compound, symmetry, case, experiment, method, remark, calculated band gap [eV]
Hf4VGa3, I4/mcm, -, -, HSEsol, -, 0.00
Ag2HgSnSeSTe2, Cm, -, -, DFT-HSE06, -, 0.28
SrCaIn2Al2Se8, P422, -, -, DFT-HSE06, -, 2.36
Sc5Ir4Ga, P4/mmm, -, -, DFT-PBEsol, -, 0.00
In2Ga2N3As, R3m, -, -, r2SCAN+D3(BJ)-ATM, -, 0.00
HfCrAuSi2, I-4m2, -, -, PBEsol+DMFT, -, 0.00
ScPt4Al3, R-3m, "(11-20) facet, slab thickness = 8.6 Å", -, DFT-HSE06, -, 0.00
Cs5CuSb2, R-3m, -, -, revM06, -, 2.51
Pb3Te2Br2, P-1, -, -, revTPSS, -, 1.22
BiSb3Se6, P21/m, -, -, HISS+SOC, -, 0.69
Ga2Al3P4As, Imm2, -, -, DFT-HSE06, -, 2.19
Al2CS, I-42d, "(110) facet, slab thickness = 7.1 Å", -, HISS, -, 2.69
Cd2SeTe, I-42d, "(110) surface, 4.4 Å film", -, DFT-HSE06, -, 2.75
BaHfS3, Pnma, "(001) surface, 10.4 Å film", -, DFT-HSE06, "doubtful: the cells may differ in a second way, such as a distortion that only some of them made, so their differences needn't come from the stated change", 1.99
Cd5SSe2Te2, Cm, -, -, DFT-PBEsol, -, 0.41
Rb2MgFeH6, P-3m1, "(11-20) surface, 9.0 Å film", -, DFT-PBEsol, -, 0.48
Cs5CuBi2, R-3m, -, -, DFT (LDA), -, 0.21
Pd4Ge4SeS3, P1, -, -, DFT-HSE06, -, 0.32
LiHfZrN3, C2/m, -, -, DFT-HSE06, -, 2.82
MgZn2O3, P-3m1, "(11-20) surface, 9.0 Å film", "MgZn2O3 (alloy, P63mc): band gap 3.99 eV (film, optical transmission)", DFT-HSE06, -, 2.32
CrRh2Co, I4/mmm, -, -, DFT-HSE06, -, 0.00
NbPtSi, Pnma, "(010) facet, slab thickness = 3.8 Å", -, HISS, -, 0.00
WTe2 (tungsten ditelluride), P-6m2, -, "WTe2 (6-layer polytype, Pmn21): band gap 0.03 eV (film, doped, 2 layers, 10 K, ARPES)", HISS, -, 1.42
IrZnGa, P-62m, "(10-10) facet, slab thickness = 20.5 Å", -, DFT-HSE06, -, 0.00
Ti2CO, I41/amd, -, -, PBEsol+DMFT, -, 0.00
CaIrIn4, Pmma, "(001) facet, slab thickness = 7.4 Å", -, HSEsol, -, 0.00
La4Te2SeS, P2/m, -, -, HSEsol, -, 0.00
spinel zinc gallate, Fd-3m, -, -, WC, -, 2.51
Sc2Mn3Zn2Cd2, Fmm2, -, -, AM05, -, 0.00
Y6AsN2S2, C2/m, "(110) facet, slab thickness = 15.9 Å", -, DFT (LDA), -, 0.00
Sc3CuZn3Si2, P-62m, "(10-10) surface, 5.5 Å film", -, DFT-HSE06, -, 0.00
Y4PtIn3, P4/mmm, "(110) facet, slab thickness = 7.5 Å", -, DFT-HSE06, -, 0.00